In2Al2As3Sb (space group Pm) was studied in LDA, where its calculated bandgap energy equals 0.00 eV. the rock-salt YN(1 1 0) surface (space group Fm-3m) (20.8 Å slab) was studied in HSE06@PBE (remark: doubtful: the step to a band edge, which was taken from another method's bands, may not hold here), where its calculated bandgap energy equals 1.11 eV. Measurements on bulk YN (Fm-3m) find a band gap of 1.5 eV. Within r2SCAN+rVV10, the (010) surface of TiAlAs (space group Fdd2) (6.7 Å film) is found to have a calculated bandgap energy of 0.00 eV. Mo4W2C3Si3 (space group P321) was studied in SCAN, where its calculated bandgap energy equals 0.00 eV. Within LDA, GaScAlN3 (space group Imm2) is found to have a calculated bandgap energy of 1.53 eV. the ordered Mg0.5Zn0.5O(1 0 0) surface (space group Pmn2_1) (8.2 Å slab) was studied in PBEsol, where its calculated bandgap energy equals 2.14 eV. In experiments on Mg0.5Zn0.5O (alloy), the band gap is 4.5 eV (film, metastable solid solution). The (010) surface of In2GaN2As (space group Imm2) (7.5 Å film) was studied in PBEsol, where its calculated bandgap energy equals 0.00 eV. Within vdW-DF-cx, HfVTe4 (space group P2/m) is found to have a calculated bandgap energy of 0.00 eV. the Ga2AlAs2Sb(0 1 0) surface (space group Imm2) (6.2 Å slab) was studied in LAK, where its calculated bandgap energy equals 0.25 eV. Within PBE0@PBE, hexagonal K3Sb is found to have a calculated bandgap energy of 1.51 eV. In experiments on it, the band gap is 1.1 eV (α). Within HSE06@PBE, Sn2PtS2Se4 (space group Cm) is found to have a calculated bandgap energy of 0.71 eV. Within HSE06@PBE, SnSSe (space group P63mc) is found to have a calculated bandgap energy of 1.42 eV. In experiments on SnSSe (alloy, P-3m1), the band gap is 1.59 eV (nanostructure, diffuse reflectance).